First-principles data

GeSi3 (P3m1) | DFT (PBEsol) | lattice constant a 3.871 Å | cell parameter along the c axis 6.393 Å | density ρ 3.139 g/cm^3 | average nearest-neighbor distance ⟨dNN⟩ 2.371 Å | shortest Si–neighbor distance in the first coordination shell 2.365 Å | maximum first-shell bond length around silicon 2.418 Å
zircon LuVO₄, under 3 GPa | DFT (PBEsol) | lattice constant a 6.966 Å | cell parameter along the c axis 6.158 Å | density ρ 6.444 g/cm^3 | average nearest-neighbor distance ⟨dNN⟩ 1.790 Å | shortest V–neighbor distance in the first coordination shell 1.704 Å | maximum first-shell bond length around vanadium 1.704 Å [observed: LuVO4 (I41/amd) at ambient pressure: a = 7.023, c = 6.231 Å (powder XRD at ambient conditions); LuVO4 (zircon type, I41/amd) at ambient pressure: density 6.23 g/cm³]
rock-salt AgCl (Fm3̄m, No. 225) | DFT (PBEsol) | lattice constant a 5.449 Å | density ρ 5.883 g/cm^3 | average nearest-neighbor distance ⟨dNN⟩ 2.725 Å [observed: a = 5.55 Å, density 5.56 g/cm³ (face centered cubic)]
AlBN₂ (R3m, No. 160), -1% [0001] uniaxial strain | DFT (PBEsol) | lattice constant a 2.852 Å | cell parameter along the c axis 13.87 Å | density ρ 3.355 g/cm^3 | average nearest-neighbor distance ⟨dNN⟩ 1.637 Å | shortest Al–neighbor distance in the first coordination shell 1.801 Å | maximum first-shell bond length around aluminum 1.866 Å
YSi2 (P6/mmm) | DFT (PBEsol) | lattice constant a 4.072 Å | cell parameter along the c axis 3.890 Å | density ρ 4.314 g/cm^3 | average nearest-neighbor distance ⟨dNN⟩ 2.584 Å [observed: a = 3.85, c = 4.14 Å (AlB2 type), density 4.265 g/cm³ (hexagonal, X-ray)]
GaAlP2 (P3m1) | DFT (PBEsol) | lattice constant a 3.846 Å | cell parameter along the c axis 6.333 Å | density ρ 3.247 g/cm^3 | average nearest-neighbor distance ⟨dNN⟩ 2.359 Å | shortest Ga–neighbor distance in the first coordination shell 2.360 Å | maximum first-shell bond length around gallium 2.364 Å
hcp Ag | DFT (PBEsol) | lattice constant a 2.851 Å | cell parameter along the c axis 4.739 Å | density ρ 10.74 g/cm^3 | average nearest-neighbor distance ⟨dNN⟩ 2.851 Å | shortest Ag–neighbor distance in the first coordination shell 2.851 Å | maximum first-shell bond length around silver 2.885 Å [observed: a = 2.93, c = 4.79 Å (diffraction); Ag (Fm-3m): density 10.5 g/cm³ (bulk)]
anti-La2O3-type Mg₃Sb₂, under 3 GPa | DFT (PBEsol) | lattice constant a 4.472 Å | cell parameter along the c axis 7.028 Å | density ρ 4.316 g/cm^3 | average nearest-neighbor distance ⟨dNN⟩ 2.828 Å | shortest Mg–neighbor distance in the first coordination shell 2.782 Å | maximum first-shell bond length around magnesium 3.178 Å [observed: Mg3Sb2 (P-3m1) at ambient pressure: density 4.088 g/cm³ (298 K); Mg3Sb2 (trigonal A-type rare earth oxide structure, P-3m1): a = 4.56, c = 7.229 Å (powder XRD)]
ZnTe (F-43m) | DFT (PBEsol) | lattice constant a 6.068 Å | density ρ 5.736 g/cm^3 | average nearest-neighbor distance ⟨dNN⟩ 2.628 Å | mean interatomic distance between zinc and its 4 nearest neighbouring atoms 2.628 Å [observed: a = 6.104 Å (sphalerite), density 5.636 g/cm³ (cubic, single crystal, 298 K)]
Ta (Im-3m) | DFT (PBEsol) | lattice constant a 3.282 Å | density ρ 16.99 g/cm^3 | average nearest-neighbor distance ⟨dNN⟩ 2.843 Å [observed: a = 3.303 Å (cubic), density 16.6 g/cm³ (cubic)]
hexagonal ReB₂ (P6₃/mmc, No. 194), +1% [0001] uniaxial strain | DFT (PBEsol) | lattice constant a 2.887 Å | cell parameter along the c axis 7.524 Å | density ρ 12.71 g/cm^3 | average nearest-neighbor distance ⟨dNN⟩ 1.958 Å | shortest B–neighbor distance in the first coordination shell 1.817 Å | maximum first-shell bond length around boron 1.817 Å [observed: unstrained ReB2 (P63/mmc): density 12.7 g/cm³; unstrained ReB2 (hexagonal ReB2, P63/mmc): a = 2.899 Å (synchrotron powder XRD)]
phi-AgIn2 (I4/mcm), +1% biaxial strain in the (001) plane | DFT (PBEsol) | lattice constant a 6.895 Å | cell parameter along the c axis 5.556 Å | density ρ 8.486 g/cm^3 | average nearest-neighbor distance ⟨dNN⟩ 2.897 Å | shortest Ag–neighbor distance in the first coordination shell 2.778 Å | maximum first-shell bond length around silver 2.957 Å [observed: unstrained AgIn2 (CuAl2 type, I4/mcm): a = 6.883, c = 5.615 Å]
TlSe-type TlInSe₂ | DFT (PBEsol) | lattice constant a 7.987 Å | cell parameter along the c axis 6.814 Å | density ρ 7.290 g/cm^3 | average nearest-neighbor distance ⟨dNN⟩ 2.817 Å | mean interatomic distance between indium and its 4 nearest neighbouring atoms 2.622 Å [observed: a = 8.075 Å, density 7.18 g/cm³ (tetragonal, single crystal, 293 K)]
MgZnO₂ (R3̄m, No. 166) | DFT (PBEsol) | lattice constant a 3.006 Å | cell parameter along the c axis 14.62 Å | density ρ 5.300 g/cm^3 | average nearest-neighbor distance ⟨dNN⟩ 2.111 Å | shortest O–neighbor distance in the first coordination shell 2.102 Å | maximum first-shell bond length around oxygen 2.139 Å
breithauptite (NiSb) (P6₃/mmc, No. 194), under 15 GPa | DFT (PBEsol) | lattice constant a 3.799 Å | cell parameter along the c axis 4.911 Å | density ρ 9.765 g/cm^3 | average nearest-neighbor distance ⟨dNN⟩ 2.484 Å | shortest Sb–neighbor distance in the first coordination shell 2.513 Å | maximum first-shell bond length around antimony 2.513 Å [observed: NiSb (NiAs type (B8), P63/mmc) at ambient pressure: a = 3.942, c = 5.155 Å (50 at.% Sb); NiSb (hexagonal, P63/mmc) at ambient pressure: density 8.74 g/cm³ (298 K)]
L12 ScGa₃ (Pm3̄m, No. 221), (111)-plane biaxial strain: -0.75% | DFT (PBEsol) | lattice constant a 4.039 Å | density ρ 6.404 g/cm^3 | average nearest-neighbor distance ⟨dNN⟩ 2.843 Å | shortest Sc–neighbor distance in the first coordination shell 2.843 Å | maximum first-shell bond length around scandium 2.869 Å | strain perpendicular to the (111) plane 0.582 % [observed: unstrained ScGa3 (cubic AuCu3-type, Pm-3m): a = 4.092 Å (powder X-ray diffraction)]
fcc Al, (111)-plane biaxial strain: +1.6% | DFT (PBEsol) | lattice constant a 4.041 Å | density ρ 2.716 g/cm^3 | average nearest-neighbor distance ⟨dNN⟩ 2.831 Å | shortest Al–neighbor distance in the first coordination shell 2.831 Å | maximum first-shell bond length around aluminum 2.884 Å | strain perpendicular to the (111) plane -1.207 % [observed: unstrained Al (Fm-3m): density 2.7 g/cm³ (cast); unstrained Al (fcc, Fm-3m): a = 4.05 Å (298 K, X-ray diffraction)]
AlB₂N₃ (I4̄m2, No. 119) | DFT (PBEsol) | lattice constant a 2.707 Å | cell parameter along the c axis 11.92 Å | density ρ 3.446 g/cm^3 | average nearest-neighbor distance ⟨dNN⟩ 1.645 Å | shortest B–neighbor distance in the first coordination shell 1.607 Å | maximum first-shell bond length around boron 1.617 Å
rock-salt NbC, under 1.5 GPa | DFT (PBEsol) | lattice constant a 4.443 Å | density ρ 7.945 g/cm^3 | average nearest-neighbor distance ⟨dNN⟩ 2.222 Å | shortest C–neighbor distance in the first coordination shell 2.222 Å | maximum first-shell bond length around carbon 2.222 Å | relative volume change -0.463 % [observed: NbC (NaCl type, Fm-3m) at ambient pressure: density 7.85 g/cm³ (X-ray density); NbC (γ, fcc (rock-salt), Fm-3m) at ambient pressure: a = 4.461 Å]
γ-TiAl (P4/mmm, No. 123), +2% [110] uniaxial strain | DFT (PBEsol) | lattice constant a 2.812 Å | cell parameter along the c axis 4.020 Å | density ρ 3.912 g/cm^3 | average nearest-neighbor distance ⟨dNN⟩ 2.808 Å | shortest Al–neighbor distance in the first coordination shell 2.808 Å | maximum first-shell bond length around aluminum 2.846 Å [observed: TiAl (tetragonal P4/mmm): a = 2.831, c = 4.067 Å (phase in multiphase Ta-doped Ti-Al alloy, XRD Rietveld refinement); unstrained TiAl (γ, P4/mmm): density 3.83 g/cm³]
Heusler HfPd₂Al, under 16 GPa | DFT (PBEsol) | lattice constant a 6.186 Å | density ρ 11.74 g/cm^3 | average nearest-neighbor distance ⟨dNN⟩ 2.679 Å | shortest Al–neighbor distance in the first coordination shell 2.679 Å | maximum first-shell bond length around aluminum 2.679 Å | relative volume change -7.411 % [observed: HfPd2Al (L2_1, Fm-3m) at ambient pressure: a = 6.37 Å (polycrystal, powder XRD Rietveld)]
Al₂PAs (P3m1, No. 156), (0001)-plane biaxial strain: +3.6% | DFT (PBEsol) | lattice constant a 4.073 Å | cell parameter along the c axis 6.351 Å | density ρ 2.909 g/cm^3 | average nearest-neighbor distance ⟨dNN⟩ 2.423 Å | shortest P–neighbor distance in the first coordination shell 2.383 Å | maximum first-shell bond length around phosphorus 2.451 Å
CdCl2-type CdBr₂, (0001)-plane biaxial strain: +1.2% | rev-vdW-DF2 | lattice constant a 4.056 Å | cell parameter along the c axis 18.66 Å | density ρ 5.101 g/cm^3 | average nearest-neighbor distance ⟨dNN⟩ 2.812 Å | shortest Cd–neighbor distance in the first coordination shell 2.812 Å | maximum first-shell bond length around cadmium 2.812 Å [observed: unstrained CdBr2 (C19, R-3m): a = 3.96, c = 18.8 Å, density 5.192 g/cm³]
L12 Ni3Sn (Pm-3m) | DFT (PBEsol) | lattice constant a 3.678 Å | density ρ 9.842 g/cm^3 | average nearest-neighbor distance ⟨dNN⟩ 2.600 Å [observed: a = 3.734 Å (single crystal, single-crystal X-ray diffraction)]